Calculations on potarite (HgPd) (+1.5% shear deformation between [100] and [001]) with DFT-r2SCAN yield a density of states within about 0.2 eV of the Fermi level of 0.259 states/eV per atom, a mean Fermi velocity of 10.33 10⁵ m/s, an energy relative to the unstrained cell of 0.827 meV/atom and a shear stress of 0.908 GPa.
Calculations on AlGa3NP3 (Amm2, no. 38) with SevenNet-0 (machine-learned potential) yield a bulk modulus of 78 GPa.
With HSEsol, we obtain for In4AgCuNi6 (I4/mmm, no. 139) a calculated band gap of 0.00 eV.
As measured, unstrained SrGa2O4 (phase not stated) has an optical gap of 4.7 eV (optical absorption). Calculations on strontium gallate (SrGa2O4) (Pnma, no. 62) (using the CaGa2O4 cell parameters) with GW (G0W0 from PBE) yield a calculated band gap of 5.22 eV.
Calculations on Y2SrH8 (P4/mmm, no. 123) with DFT-PBEsol yield an elastic constant C44 of 23.72 GPa, a Poisson's ratio (Hill average) of 0.235, a longitudinal speed of sound in a polycrystal of 5.189 km/s, a transverse speed of sound in a polycrystal of 3.052 km/s and an elastic Debye temperature of 414.7 K.
Calculations on wurtzite-derived beta-copper(I) gallium oxide (biaxial ε∥ = -0.8%, (010) plane) with DFT-PBEsol yield an energy relative to the unstrained cell of 0.696 meV/atom and a mean in-plane stress, positive in tension of -1.034 GPa.
Calculations on Li4PtO4 (I4/m) with DFT-r2SCAN (remark: doubtful: two programs disagree under PBEsol) yield a lattice constant a of 6.827 Å and a lattice constant c of 3.803 Å.
With DFT-r2SCAN, we obtain for Si3GeSn2 (P3m1) a density of states within about 0.4 eV of the Fermi level of 0.148 states/eV per atom.
Calculations on Pt2Co (Immm, no. 71) (parallel spin configuration) with DFT-PBEsol yield a volume of 13.7 Å³/atom.
With evGW0@r2SCAN, we obtain for Ge2Bi2Se5 (Cm, no. 8) a calculated smallest direct gap of 0.675 eV.
Calculations on PdNi3Au3In3 (P3m1) (-2.4% biaxial strain in the (0001) plane) with DFT-r2SCAN yield a density of states within about 0.2 eV of the Fermi level of 0.481 states/eV per atom, an energy relative to the unstrained cell of 14.47 meV/atom and a mean in-plane stress, positive in tension of -5.649 GPa.
In experiments on PuCl3 (P63/m), the formation enthalpy is -959.8 kJ/mol, or -2.487 eV/atom (solution calorimetry). With DFT-PBEsol, we obtain for PuCl3 (P63/mmc) a formation energy of -1.92 eV/atom.
Calculations on Mo2NbTiO6 (R3, no. 146) (at a pressure of 2.5 GPa) with DFT-PBEsol yield a magnetic moment of 0.06 μB/atom.
With DFT-r2SCAN, we obtain for β-NaFeO2-type magnesium silicon nitride (uniaxial strain ∥ [001]: +1.6%) a hole mass (harmonic mean over directions) of 1.454 m_e, an energy relative to the unstrained cell of 2.417 meV/atom and a uniaxial stress, positive in tension of 4.862 GPa.
With DFT-PBEsol, we obtain for VZr8 (I4/mmm, no. 139) (biaxial ε∥ = +3%, (001) plane) a calculated band gap of 0.00 eV.
With DFT-HSE06, we obtain for SnNbHfS6 (R3, no. 146) (remark: doubtful: it includes the strain energy of another functional's geometry) a formation energy of -0.98 eV/atom.
With r2SCAN+D3(BJ), we obtain for C14H10N4S4 (P-1) (at 1 GPa) a volume of 10.3 Å³/atom.
With DFT-HSE06, we obtain for TiMgN2 (I-42d, no. 122) a calculated smallest direct gap of 3.869 eV and a hole mass (harmonic mean over directions) of 1.933 m_e.
With DFT-HSE06, we obtain for Au4CoRu4 (I4/mmm, no. 139) (biaxial ε∥ = -2.4%, (100) plane) (remark: doubtful) an energy relative to the unstrained cell of 15.90 meV/atom and a mean in-plane stress, positive in tension of -6.056 GPa.
Calculations on Co5Cu3Ru (I-4m2, no. 119) with PET-OMat-S (machine-learned potential) yield a volume of 13.9 Å³/atom.
With DFT-r2SCAN, we obtain for CoNbHfSi2 (C2/m, no. 12) (biaxial ε∥ = -1.5%, (010) plane) a density of states within about 0.2 eV of the Fermi level of 0.518 states/eV per atom, an energy relative to the unstrained cell of 6.730 meV/atom and a mean in-plane stress, positive in tension of -5.119 GPa.
Calculations on Cu2Ag (Cmcm, no. 63) with AM05 yield a density of states within about 0.2 eV of the Fermi level of 0.301 states/eV per atom.
Calculations on ScCu7O12 (Im-3) with DFT-r2SCAN yield a lattice constant a of 7.190 Å, a density of 6.092 g/cm³, a mean distance to the nearest neighbour of 1.909 Å, a shortest distance from O to its first shell of neighbours of 1.865 Å and a longest distance from O to its first shell of neighbours of 1.928 Å.
With r2SCAN+D3(BJ), we obtain for PoAsBr (P3m1, no. 156) a calculated band gap of 0.33 eV.
With DFT-HSE06, we obtain for Hf3Sr4O10 (I4/mmm, no. 139) a calculated smallest direct gap of 5.548 eV.
With TM, we obtain for VNbCs2S4 (P-6m2, no. 187) a volume of 21.5 Å³/atom.
With SevenNet-l3i5 (machine-learned potential), we obtain for OsRbCsO4 (I-4, no. 82) (I-4 ordering, 100% unlike pairs) a volume of 28.9 Å³/atom.
With DFT-PBEsol, we obtain for NiFe3 (Immm, no. 71) (at a pressure of 2 GPa) a volume of 11.0 Å³/atom.
With r2SCAN+D3(BJ), we obtain for C6H11AuCl2S3 (P2_12_12_1, no. 19) (remark: doubtful: the cell isn't fully relaxed) a calculated band gap of 3.54 eV.
Calculations on Zn2TlI5 (C2, no. 5) (using the CsZn2I5 cell parameters) with DFT (LDA) (remark: doubtful) yield a hole mass (harmonic mean over directions) of 1.702 m_e.
Calculations on AgCuCo6 (Pmm2, no. 25) (at a pressure of 5 GPa) with DFT-r2SCAN yield a density of states within about 0.2 eV of the Fermi level of 0.663 states/eV per atom, a spin polarisation near the Fermi level of -58.05 % and a largest spin moment on one atom of 2.021 μB.
Calculations on Ni4IrCo3 (P4/mmm, no. 123) with DFT-r2SCAN yield a volume of 11.3 Å³/atom.